Compound  Space group  Functional  Mean atomic volume [Å3/atom]  lab value
CaNb2O6  Pbcn  DFT-HSE06  13  volume 12.41 Å³/atom (diffraction)
Mg₂Pd₃In₃ intermetallic  R3̄m, rhombohedral  MS2  20  -
FeZn₂ intermetallic  Cmcm, orthorhombic  DFT-r2SCAN  13  -
In1 O14 P4 Sb1  Pna2₁, orthorhombic  DFT-r2SCAN  13  -